At the QSGW level, KBeSb [P-6m2] shows a calculated E_gap of 1.8 eV. According to PBEsol+D3(BJ), BaLi₃ [Pmmm] (on the lattice of BaMg3) (remark: doubtful) has an electronic DOS in a window of about ±0.2 eV centered on the Fermi energy of 0.775 states/eV per atom and a mean Fermi speed of 3.810 10⁵ m/s. According to DFT (LDA), Ti₃Pb [P6₃/mmc] has an atomic volume of 17 Å³ per atom. According to DFT-PBEsol, Sc₂PdAg [Fm3̄m] (remark: without LO-TO splitting) has a highest phonon wavenumber at q = 0 (without LO–TO splitting) of 228 cm-1. According to DFT-HSE06, Nb₃Ir₂NiZnAl₂ [Amm2] has a calculated E_gap of 0.0 eV. At the vdW-DF2 level, Rh₁₀NiPt [I4/mmm] shows a ΔE_f of 0.0 eV per atom. According to DFT-r2SCAN, Pb₄SeTe₃ [Cmmm] has a lowest optical-branch frequency at the BZ center (negative for an imaginary mode) of -28.28 cm-1. At the DFT-r2SCAN level, HfTiAu2 [P4mm] (-2.25% biaxial strain in the (001) plane, other dimensions held) shows an electronic DOS in a window of about ±0.2 eV centered on the Fermi energy of 0.467 states/eV per atom, a mean Fermi speed of 4.753 10⁵ m/s, a total energy per atom referenced to zero strain of 20.16 meV per atom and a half-trace of the in-plane stress tensor (compression negative) of -8.444 GPa. At the DFT-HSE06 level, ZrMoSe₃Te [P3m1] (at 2 GPa) shows an electronic DOS in a window of about ±0.2 eV centered on the Fermi energy of 0.292 states/eV per atom. According to DFT-r2SCAN, MoAg₂Cu [I4/mmm] has a bulk elastic modulus of 159 GPa. At the DFT-PBEsol level, In₃Ga₂P₂As₃ [C2] (on the lattice of In3Ga2P2Sb3) shows a lowest optical-branch frequency at the BZ center (negative for an imaginary mode) of 68.89 cm-1. According to r2SCAN+D3(BJ), KGeO₆I [P312] (-1.2% uniaxial strain along [1-100]) has an ε_s of 7. At the r2SCAN+D3(BJ) level, K₂Lu₄TaNbO₁₂ [Cm] shows a calculated E_gap of 3.9 eV. According to DFT (LDA), rutile SnO₂ (remark: without LO-TO splitting) has a highest phonon wavenumber at q = 0 (without LO–TO splitting) of 758 cm-1. Experimentally, it has a highest zone-centre phonon of 779.5 cm⁻¹ (rutile, powder, 80 K, Raman spectroscopy). According to DFT-PBEsol, ZrN [P6̄2m] (on the lattice of ZrO) has a c-axis resistivity scaling figure of merit (ρ_0λ) of 8.486 10⁻¹⁶ Ω m². According to DFT-PBEsol, HgCuSe2 [P3m1] (remark: without LO-TO splitting) has a highest phonon wavenumber at q = 0 (without LO–TO splitting) of 206 cm-1. According to DFT-HSE06, Ti₂GaC [R3̄m] has an atomic volume of 13 Å³ per atom. According to BEEF-vdW, Ti₂CN [P6₃/mmc] has an atomic volume of 10 Å³ per atom. According to DFT-HSE06, CaFeOS [P2₁] (+2.4% biaxial strain in the (100) plane, other dimensions held) has a calculated E_gap of 2.9 eV. When unstrained CaFeOS (polar hexagonal layered, CaZnOS type, P63mc) is measured, the band gap is 1.43 eV (powder, diffuse reflectance UV-visible spectroscopy). According to DFT-PBEsol, Ni₃PtAu₄ [R3̄m] has an atomic volume of 15 Å³ per atom. At the DFT-PBEsol level, Sr₂Au₂Sn [C2/m] shows an atomic volume of 27 Å³ per atom. According to DFT-r2SCAN, CaAl₂C₂ [P3̄m1] has an atomic volume of 13 Å³ per atom. According to DFT-HSE06, monoclinic wolframite-type CuWO₄ (+2% biaxial strain in the (010) plane) (remark: not the ground state) has a largest local spin magnetic moment μ_spin of 0.788 μ_B and a total energy per atom referenced to zero strain of 5.367 meV per atom. When unstrained CuWO4 (triclinic cuproscheelite, P-1) is measured, the ordered moment is 0.67 μB (for Cu). According to DFT-HSE06, BaCuSnGe₂ [I4mm] has an atomic volume of 23 Å³ per atom.